formula, symmetry, case, theory, remark, result, experiment
Ge2C3, R3m, at the lattice parameters of Si2C3, rev-vdW-DF2, -, DOS within ~0.2 eV of EF 0.129 states/eV per atom, -
PdCu5, C2/m, "(010)-plane biaxial strain: +1.6%, cell clamped out of plane", MEAM (force field), -, strain energy 6.158 meV atom⁻¹; average in-plane stress (σxx + σyy)/2 (tensile > 0) 4.889 GPa, -
AlB5N6, Amm2, -, r²SCAN+D3(BJ), -, computed band gap Eg 2.88 eV, -
CsPbBrCl2, P4/mmm, "-3% biaxial strain in the (100) plane, other dimensions held", GLLB-SC, -, harmonic mean of the directional hole effective masses 0.182 m0, -
Mg3Al2N4, C2/c, -, SevenNet-0 (machine-learned potential), -, V/N 11.1 A^3/atom, -
MoReS3Se, P3m1, -3% biaxial strain in the (0001) plane, r2SCAN, -, computed band gap Eg 0.00 eV, -
GaAlNP, R3m, under 10 GPa pressure, PBEsol+D3(BJ), -, V/N 13.8 A^3/atom, -
LaYSc2O6, P4/mmm, -, PBEsol, -, density 5.386 g/cc; avg. NN distance rNN 2.161 Å; a 5.651 Å; lattice parameter c 3.994 Å; mean distance d_avg of the 6 nearest atoms from the Sc site 1.998 Å, -
AgW2O6, Fm-3m, -, PET-OMAD-S (machine-learned potential), -, polycrystalline longitudinal sound velocity 6.710 km/s; polycrystalline transverse sound velocity 3.542 km/s; Debye temperature ΘD from the average sound velocity 505.5 K, -
PdTa2S5Se, -, "two-dimensional structure, uniaxially strained by +3% along a shortest lattice vector, transverse dimensions unchanged", PW91, doubtful, work function 5.62 eV, -
Ti3PdSi4, Pm, -, MACE-MPA-0 (machine-learned potential), -, E_f -0.59 eV per atom, -
InGaS2, P63mc, +1.5% biaxial strain parallel to (0001), PBE+D3(BJ), -, harmonic mean of the directional hole effective masses 0.266 m0; strain energy 3.219 meV atom⁻¹; average in-plane stress (σxx + σyy)/2 (tensile > 0) 1.504 GPa, -
GaAl4Sb5, Cm, -, PBE, -, E_f -0.16 eV per atom, -
osbornite (TiN), -, -4.5% biaxial strain parallel to (001), revPBE, -, DOS within ~0.2 eV of EF 0.396 states/eV per atom; Fermi velocity averaged over the Fermi surface 7.327 10⁵ m/s; strain energy 90.79 meV atom⁻¹; average in-plane stress (σxx + σyy)/2 (tensile > 0) -37.21 GPa, -
SnGe2Sb2Se6, R3m, -, r²SCAN+rVV10, -, V/N 25.9 A^3/atom, -
MgCuO2, P-6m2, "(0001)-plane biaxial strain: +2%, cell clamped out of plane", PBEsol+U, -, DOS within ~0.2 eV of EF 0.331 states/eV per atom; Fermi velocity averaged over the Fermi surface 3.399 10⁵ m/s; average in-plane stress (σxx + σyy)/2 (tensile > 0) 5.253 GPa, -
PdP6H12O4, C2/m, -, SevenNet-0 (machine-learned potential), doubtful: it includes the strain energy of another functional's geometry, E_f -0.49 eV per atom, -
Ba2SnTiO6, P4/mmm, +0.5% strain applied along the [100] axis, PBE, -, V/N 14.1 A^3/atom, -
alpha-quartz GeO2, P3221, -, PBE, -, lowest optical phonon frequency at Γ (imaginary shown as negative) 116.2 1/cm, -
Ag6GeCrS8, Pm, -, PET-OMat-S (machine-learned potential), -, E_f -0.23 eV per atom, -
CdHgZnTe3, Imm2, -, PBEsol, -, density 6.554 g/cc; avg. NN distance rNN 2.729 Å; a 4.486 Å; lattice constant b 4.493 Å; lattice parameter c 19.14 Å; mean distance d_avg of the 4 nearest atoms from the Te site 2.755 Å, -
CsPbBr3, I4/mcm, -, HSE06@PBE, -, computed minimum direct band gap 2.272 eV, -
AgCrSe2, R3m, (10-11)-layered antiferromagnetic order, mBJ, -, maximum local spin moment 2.717 Bohr magnetons, "AgCrSe2 (R3m): ordered moment = 2.55 μB (for Cr, powder neutron diffraction)"
CoAuNi2Si4, Pm, -, SevenNet-l3i5 (machine-learned potential), -, V/N 13.3 A^3/atom, -
Ta3CN2, Amm2, +2.25% strain applied along the [010] axis, PET-OMat-S (machine-learned potential), -, V/N 11.9 A^3/atom, -
TiZn2, Fd-3m, geometry optimized from trigonal R32, PBEsol, -, E_f -0.21 eV per atom, -
epsilon-FeSi, P213, -, HSEsol, "doubtful: the step to a band edge, which was taken from another method's bands, may not hold here", computed minimum direct band gap 1.385 eV, "smallest direct gap = 0.08 eV (single crystal, 4.2 K, infrared reflectivity and THz spectroscopy)"
GeSnS2Se2, -, sheet, LAK, -, computed minimum direct band gap 1.158 eV, -
GeTe, -, two-dimensional structure, PW91, -, ionization potential 4.42 eV, -
pyrochlore Lu2Zr2O7, Fd-3m, -, PBEsol, -, a 10.35 Å; density 7.726 g/cc; avg. NN distance rNN 2.116 Å, -
MgZn3O4, Pmm2, -1.5% biaxial strain parallel to (001), HSE06@PBE, -, computed minimum direct band gap 2.887 eV, "MgZn3O4 (alloy, P63mc): band gap = 3.83 eV (film, optical absorption)"
orthorhombic LaScO3, Pnma, -, PBEsol, -, longest La–X distance (X = first-shell neighbor) 2.875 Å, -